PET-OMAD-S (machine-learned potential) gives In2GaP3 [Cm] (-1.5% biaxial strain in the (001) plane, other dimensions held) a strain energy per atom of 5.685 meV per atom and a mean in-plane stress σ∥ (positive = tensile) of -2.653 GPa.
PBEsol predicts that rhombohedral PbS₂Sn [R-3m] has a unit-cell edge length a of 4.116 angstrom, a c of 20.18 angstrom, a density ρ of 6.562 g/cc, a nearest-neighbor distance averaged over all atoms of 2.895 angstrom, a min. S–1NN distance of 2.877 angstrom and a maximum first-shell S–neighbour separation r_max of 2.946 angstrom. In experiments on PbS2Sn (teallite, Pnma), the density is 6.501 g/cm³.
vdW-DF-C09 predicts that Zr3SiO8 [P2/m] (at 10 GPa) has a directional harmonic mean hole mass ⟨1/mh*⟩⁻¹ of 2.057 m₀.
PBEsol predicts that orthorhombic Co₃NiSi₈ [Cmmm] has a V/N of 12.6 Å³/atom.
PBE+SOC gives a 2D sheet of MoReS₄ (uniaxial strain of +1% in the sheet plane, transverse to the shortest primitive vector, no Poisson relaxation) a density of states within about 0.2 eV of the Fermi energy of 0.562 states/eV per atom.
LAK predicts that orthorhombic Ir₂O₈RuTi [Pmmm] (+2% biaxial strain parallel to (001)) has a density of states within about 0.4 eV of the Fermi energy of 0.464 states/eV per atom.
PBE predicts that tetragonal O₆Pb₂SnTi [I4mm] (+1.5% biaxial strain parallel to (001)) has a directional harmonic mean hole mass ⟨1/mh*⟩⁻¹ of 0.742 m₀, a strain energy per atom of 3.100 meV per atom and a mean in-plane stress σ∥ (positive = tensile) of 2.100 GPa.
PBEsol gives rhombohedral GeHgO₃ [R32] (-2% biaxial strain parallel to (0001)) a strain energy per atom of 11.57 meV per atom and a mean in-plane stress σ∥ (positive = tensile) of -7.766 GPa.
GLLB-SC gives antifluorite Na₂S (biaxially strained by +1% in the (001) plane, cell otherwise fixed) a computed band gap of 5.52 eV.
HSE06@PBE gives trigonal Se [P3₁21] (uniaxial strain ε = +1% along [0001]) a computed band gap of 0.91 eV. As measured, unstrained Se (P3121) has a band gap of 1.8 eV (298 K).
PBE predicts that orthorhombic IrO₂S₂Sr₂ [Imm2] has a V/N of 18.8 Å³/atom.
Stillinger-Weber (force field) predicts that trigonal CdS₂Zn [P3m1] (+1.5% biaxial strain parallel to (11-20)) has a strain energy per atom of 4.368 meV per atom and a mean in-plane stress σ∥ (positive = tensile) of 2.033 GPa.
PBEsol gives orthorhombic CoLaO₃ [Imma] (-3% biaxial strain parallel to (010)) a net magnetization of 0.21 μB per atom. Experiment gives CoLaO3 (phase not stated) a saturation moment per atom of 0.14 μB (film, 10 K, epitaxially strained on LSAT(111)).
PBEsol gives cubic Ba₂NdO₆Pa [Fm-3m] a density ρ of 7.106 g/cc, a nearest-neighbor distance averaged over all atoms of 2.363 angstrom, a unit-cell edge length a of 8.867 angstrom and a mean bond length between the Nd site and its 6 nearest neighbours of 2.279 angstrom. As measured, it has a = 8.84 Å (X-ray powder camera).
AM05 predicts that orthorhombic HfSi₄TiW₂ [Pmm2] (remark: doubtful: it includes the strain energy of another functional's geometry) has a formation energy of -0.34 eV per atom.
PBE+U predicts that monoclinic Co₃Cs₂O₄ [C2/c] has a V/N of 17.3 Å³/atom.
LDA gives cubic Cu₂Ni [Fm-3m] (using the NiPt₂ cell parameters) a nearest-neighbor distance averaged over all atoms of 2.436 angstrom and a mean bond length between the Cu site and its 4 nearest neighbours of 2.436 angstrom.
PET-OMat-S (machine-learned potential) gives trigonal MoTa₂ [P-3m1] (using the NbTa₂ cell parameters) a lowest zone-center optical phonon frequency (negative if imaginary) of 113.1 cm-1.
PBEsol+U predicts that trigonal MgSe₂Zn [P3m1] has a directional harmonic mean hole mass ⟨1/mh*⟩⁻¹ of 0.351 m₀, a G_Hill of 19.03 GPa, an aggregate Young's modulus Y (VRH) of 51.13 GPa, a c11 of 81.58 GPa and a c12 of 43.05 GPa.
PET-OMat-S (machine-learned potential) gives wurtzite InP [P6₃mc] a V/N of 26.4 Å³/atom. Experiment gives InP (F-43m) a volume of 25.41 Å³/atom (diffraction).
CHGNet 0.3.0 (machine-learned potential) gives tetragonal MoO₆W [P4cc] (-1% biaxial strain parallel to (100)) a V/N of 14.3 Å³/atom.
HSE06@PBE predicts that a 2D sheet of GeS₄Sn has a computed Eg^dir of 1.893 eV.
PBE predicts that NbRu [R-3m] (remark: doubtful: it includes the strain energy of another functional's geometry) has an energy relative to the CsCl-type phase of 220.1 meV per atom.
vdW-DF-cx gives hexagonal SeZn (+2% biaxial strain parallel to (0001)) a lowest zone-center optical phonon frequency (negative if imaginary) of 61.42 cm-1.